PBE gives a neutral missing Mo atom (VMo) in hafnium molybdenum carbide HfMoC [Pnma] (24-atom host supercell, chemical potentials taken from the elemental phases) a formation enthalpy of 3.70 eV.
MACE-MPA-0 (machine-learned potential) predicts that CrB-type NbB(0 0 1) (7.9 Å thick) has a surface energy γ of 2.90 J/m^2.
PBEsol gives SrF2 [Pnma] a lattice constant a of 6.257 Å, a unit-cell parameter b of 3.769 Å, a unit-cell edge length c of 7.390 Å, a volumetric mass density of 4.787 g/cm³, a mean nearest-neighbor separation of 2.451 Å and a smallest interatomic separation of 2.422 Å. Experiment gives SrF2 (Fm-3m) a density of 4.24 g/cm³ (293 K).
PBE+D3(BJ) predicts that a sheet of 3R-WS<sub>2</sub> [R3m] (4 ML) has a cleaving energy of 0.58 J/m^2.
PET-OMAD-S (machine-learned potential) predicts that θ-TaN [P-6m2] has a mean atomic volume of 10.6 Å³/atom. When it is measured, the volume is 10.78 Å³/atom (diffraction).
PET-OMat-S (machine-learned potential) predicts that a neutral missing vanadium atom (Va<sub>V</sub>) in TaV<sub>2</sub> Laves phase [Fd-3m] (24-atom supercell, Ta-rich conditions) has a formation enthalpy of 2.63 eV.
r2SCAN gives a neutral missing As atom (VAs) (site 2 of 2) in TiP-type ZrAs (32-atom supercell, As-rich conditions) a formation enthalpy of 4.03 eV.
PBE0@PBE gives β-Si3N4 [P63/m] a calculated largest E<sub>g</sub> near the Fermi energy of 6.421 eV and a calculated E<sub>gap</sub> (HOMO-LUMO) of 6.421 eV. Measurements on Si3N4 (amorphous) find a band gap of 5.0 eV (298 K).
PBE gives a substitutional O impurity at the N site (ON) (next to 1 Si) in ZnSiN<sub>2</sub> [R3m] (1 in every 14 substituted) an energy of substitution of -1.94 eV.
PBE gives a substitutional Ta impurity at the Mo site (TaMo) (site 1 of 3) in WMo<sub>3</sub>SSe<sub>7</sub> [P3m1] (1 in every 9 substituted) (remark: doubtful) a net μ<sub>spin</sub> per cell of 0.000 μB and a largest local magnetic moment (spin contribution) of 0.000 μB.
LDA predicts that Ga<sub>5</sub>Al<sub>3</sub>N<sub>3</sub>As<sub>5</sub> [P3m1] has a formation energy from the elements of -0.33 eV/atom.
PBEsol predicts that a substitutional Ti impurity at the Hf site (TiHf) in C15 HfZn<sub>2</sub> [Fd-3m] (1 in every 8 substituted) has an energy of substitution of 0.14 eV.
PBE gives ordered Hf<sub>0.5</sub>Ti<sub>0.5</sub>O<sub>2</sub>(0 0 1) [C2/m] (14.5 Å thick) an IP of 6.84 eV.
PBE gives Hg<sub>5</sub>SSe<sub>2</sub>Te<sub>2</sub>(11-20) [R3m] (4.5 Å thick) a mean nearest-neighbor separation of 2.630 Å, a distance between the top and bottom atomic planes of the slab of 3.055 Å and a smallest interatomic separation of 2.500 Å.
PBEsol predicts that a neutral Sc vacancy in ScAlN2 [P4/mmm] (32-atom cell, from the pure elements) has a formation enthalpy of 9.26 eV.
r2SCAN gives a neutral missing Y atom (VY) in YCu<sub>2</sub> intermetallic [Imma] (24-atom supercell, Y-rich conditions) (remark: doubtful: it includes the strain energy of another functional's geometry) a formation enthalpy of 2.86 eV.